Simulation summary

With PBEsol, we obtain for As3In4Sb (No. 38) ((001) biaxial strain, ε = -1.5%) a strain energy of 2.990 meV atom⁻¹ and an average in-plane stress (tensile positive) of -1.079 GPa.

Calculations on GaN4Sc2Y (No. 8) (at a pressure of 12 GPa) with PBE yield a theoretical E_g^dir of 1.335 eV.

With PBEsol, we obtain for CaCo2Zn9 (No. 191) ((0001) biaxial strain, ε = -2.4%) a V/N of 14.5 Å3/atom.

With LDA, we obtain for CdI2-type Cl2Fe (remark: doubtful: it includes the strain energy of another functional's geometry) an E_form of -0.81 eV per atom. Experimentally, Cl2Fe (R-3m) has a formation enthalpy of -82.1 kcal/mol (298 K).

Calculations on Ba4MnRe2O12 (R-3m) with r2SCAN yield a magnetic moment of 0.26 μB per atom.

With r2SCAN, we obtain for HfSe8Sn3 (No. 65) (at a pressure of 1 GPa) a mean density of states in a window of roughly ±0.4 eV centred on E_F of 0.306 states/eV per atom.

With PBE, we obtain for skutterudite-type NiSb3 ((110) biaxial strain, ε = -0.5%) a mean density of states in a window of roughly ±0.4 eV centred on E_F of 0.523 states/eV per atom, a strain energy of 0.487 meV atom⁻¹ and an average in-plane stress (tensile positive) of -0.620 GPa.

With LDA, we obtain for δ-H2Ti (No. 225) a mean density of states in a window of roughly ±0.2 eV centred on E_F of 0.588 states/eV per atom and a ⟨v_F⟩ of 1.895 10⁵ m/s.

Calculations on B20 RuSi with MACE-MPA-0 (machine-learned potential) yield a bulk modulus K of 195 GPa.

With MACE-MPA-0 (machine-learned potential), we obtain for Ge2O6TiZr (No. 99) a wavenumber of the lowest-lying optical phonon at the Brillouin zone centre (negative if imaginary) of -173.4 1/cm.

Calculations on MgSiSb2 (Pna21) with PET-OMat-S (machine-learned potential) yield an E_form of -0.02 eV per atom.

With LDA (VWN), we obtain for CuLiS (No. 194) ((0001) biaxial strain, ε = +3%) a harmonic average of the effective mass of holes over crystal directions of 0.235 m0.

With PBE, we obtain for Al2PSb (No. 115) a G_VRH of 36.20 GPa, a Hill-averaged Young's modulus of 91.14 GPa, a C11 of 119.0 GPa, a C12 of 24.58 GPa and a C13 of 45.78 GPa.

Calculations on ScInGa2O6 (R3) (-2.4% uniaxial strain along [1-100]) with PBEsol yield a length of lattice vector c of 14.13 Å, a density ρ of 6.053 g/cm^3, a mean nearest-neighbour distance of 1.967 Å, a minimum first-shell coordination distance d_min of Ga of 1.928 Å, a longest Ga bond length in the first coordination shell of 2.100 Å and a mean transverse normal strain of 0.845 %.

With LDA, we obtain for CeB6 (Pm-3m) (+1% uniaxial strain along [111], other dimensions held) a largest local spin magnetic moment μ_spin of 0.602 μ_B. As measured, unstrained CeB6 (CaB6 type, Pm-3m) has an ordered moment of 0.7 μB (for Ce, 1.3 K).

Calculations on AlGaO3 (No. 148) (at a pressure of 4 GPa) with PBE0@PBE yield a theoretical band gap of 6.42 eV. When AlGaO3 (alloy, R-3c) is measured, the band gap is 6.45 eV (film, XPS energy-loss onset).